First-principles data

According to PBE+D3(BJ), a sheet of VSn4S10 (C2/m, monoclinic) (2 layers thick) (remark: doubtful: the cells may differ in a second way, such as a distortion that only some of them made, so their differences needn't come from the stated change) has an electron affinity of 5.8 eV.
As measured, MoS2 (2H monolayer, P63/mmc) has an ionisation energy of 6.02 eV (monolayer, UPS). According to PBE+D3(BJ), a sheet of 3R-MoS2 (R3m) (1 layer) has an ionization energy of 5.9 eV.
According to LDA, a sheet of MoReS4 (C2/m, monoclinic) (1-layer) (remark: doubtful: it includes the strain energy of another functional's geometry) has a formation energy of -0.8 eV/atom.
According to PBEsol, a sheet of ordered SnSTe0.25Se0.75 has a mean distance to the nearest neighbour of 2.644 Å, a height between the outermost atoms of 3.311 Å, a lattice constant a of 7.506 Å, a mean distance from Se to its 3 nearest neighbours of 2.685 Å and a mean distance from Te to its 3 nearest neighbours of 2.864 Å.
At the AM05 level, a S-on-C substitution (S_C) in ordered Ti2In0.5Al0.5C (P-6m2, hexagonal) (substituted fraction x = 1/8) shows a density of states within about 0.4 eV of the Fermi level of 0.426 states/eV per atom.
At the PBEsol level, the (110) surface of PbSn4Se5 (I4/mmm) (9.0 Å film) shows an ionization energy of 4.1 eV.
When C (graphene, P63/mmc) is measured, the work function is 4.34 eV (monolayer, film). According to MS2, a sheet of graphite (C) (P6_3/mmc, hexagonal) (3 layers thick) (remark: doubtful) has a work function of 4.1 eV.
As measured, bulk BP (F-43m) has a band gap of 2.0 eV (298 K). At the rSCAN level, the (10-10) surface of wurtzite BP (P63mc) (16.5 Å film) shows a calculated band gap of 0.6 eV.